Crystal & Space group & System & experiment & Method & Calculated band gap [eV] \\
\hline
Mg2Si & Fm-3m & +2% uniaxial strain along [111] & unstrained Mg2Si (cubic, Fm-3m): band gap = 0.77 eV & HSEsol & 0.46 \\
InP (indium phosphide) & - & +1.2% uniaxial strain along [111] & unstrained InP (sphalerite, F-43m): band gap = 1.35 eV (at Γ) & GW (G0W0 from PBE) & 1.09 \\
cubic CaF$_2$ (calcium fluoride) & Fm-3m, no. 225 & at 4 GPa & CaF2 (Fm-3m) at ambient pressure: band gap = 11.8 eV & HSE & 9.76 \\
rock salt rubidium fluoride & Fm-3m, no. 225 & - & band gap = 10.4 eV & revPBE & 5.61 \\
trigonal AgAlS$_2$ (silver aluminium sulfide) & P3m1, no. 156 & +0.75% uniaxial strain along [0001] & unstrained AgAlS2 (chalcopyrite, I-42d): band gap = 3.13 eV & GW (G0W0 from PBE) & 2.75 \\
rhombohedral B$_2$AsSb & R3m, no. 160 & - & - & GW (G0W0 from PBE) & 1.12 \\
Al3PN2 & P3m1 & - & - & GGA-PBEsol & 0.00 \\
trigonal GaAl$_2$N$_3$ & P-3m1, no. 164 & - & GaAl2N3 (alloy, P63mc): band gap = 4.87 eV (film, optical transmittance and reflectance) & GW (G0W0 from PBE) & 4.28 \\
trigonal SrMg$_2$As$_2$ & P-3m1, no. 164 & - & - & TASK & 2.47 \\
rhombohedral SrHgO$_2$ & R-3m, no. 166 & - & - & GGA-PBEsol & 2.28 \\
zinc blende beryllium selenide & F-43m, no. 216 & at 4 GPa & BeSe (F-43m) at ambient pressure: band gap = 4.0 eV & HSE06+D3(BJ) & 3.36 \\
T2-MgAl$_2$C$_2$ & - & +1.6% biaxial strain in the (11-20) plane & - & GW (G0W0 from PBE) & 2.29 \\
trigonal Li$_2$ZrN$_2$ (lithium zirconium nitride) & P-3m1, no. 164 & -0.8% biaxial strain in the (0001) plane & - & HSE06@PBE & 2.86 \\
AlBP2 & P3m1 & -1.5% uniaxial strain along [1-100] & - & HSE & 0.80 \\
cubic cadmium selenide & F-43m, no. 216 & - & band gap = 1.7 eV (sphalerite, 300 K, direct) & r2SCANh & 1.64 \\
tetragonal ordered AlAs$_{0.5}$Sb$_{0.5}$ & P-4m2, no. 115 & +1% biaxial strain in the (001) plane & - & GW (G0W0 from PBE) & 1.37 \\
tetragonal ordered Sc$_{0.25}$In$_{0.25}$Al$_{0.5}$N & P4mm, no. 99 & - & - & LDA & 0.54 \\
antifluorite Li2Se & Fm-3m & - & - & GGA-PBE & 2.98 \\
tetragonal NaAlSi & P4/nmm, no. 129 & at 4 GPa & NaAlSi (P4/nmm) at ambient pressure: band gap = 0 eV (a metal, no gap) & WC & 0.00 \\
rhombohedral ordered YSc$_{0.5}$In$_{0.5}$N$_2$ & R-3m, no. 166 & - & - & r²SCAN & 1.22 \\
cubic Rb (rubidium) & Im-3m, no. 229 & -0.8% biaxial strain in the (001) plane & unstrained Rb (Im-3m): band gap = 0 eV (a metal, no gap) & PBE+SOC & 0.00 \\
defect chalcopyrite cadmium indium selenide & - & - & band gap = 1.3 eV (β, indirect, absorption edge) & PBE0@PBE & 2.34 \\
cubic boron arsenide & F-43m, no. 216 & at 7.5 GPa & BAs (cubic (zinc blende), F-43m) at ambient pressure: band gap = 1.82 eV (single crystal, 300 K, UV-visible absorption) & revPBE & 1.21 \\
trigonal InAuPdAg & P3m1, no. 156 & - & - & GGA-PBEsol & 0.00 \\
Zr2CB & P-3m1 & - & - & GGA-PBE & 0.00 \\
cubic TiRhSb & F-43m, no. 216 & on the lattice of TiCoSb & - & r²SCAN & 1.01 \\
tetragonal ordered Na$_{0.5}$Li$_{0.5}$Cl & P4/mmm, no. 123 & - & - & PBE0@PBE & 7.68 \\
trigonal GaBPSb & P3m1, no. 156 & +1.5% biaxial strain in the (0001) plane & - & PBEsol+SOC & 0.48 \\
trigonal InAl$_2$PAs$_2$ & P3m1, no. 156 & -0.75% uniaxial strain along [1-100] & - & HSE06@PBE & 1.49 \\
hexagonal lanthanum oxysulfide & P-3m1, no. 164 & at 4 GPa & - & HSE06@PBE & 4.34 \\
PbSb2O6 & P-31m & at 6 GPa & PbSb2O6 (P-31m): optical gap = 3.54 eV (taking the edge as indirect, at an unstated temperature, by diffuse reflectance, on a powder) & vdW-DF-cx & 1.60 \\
antifluorite Li2S & Fm-3m & at 20 GPa & - & GW (G0W0 from PBE) & 4.60 \\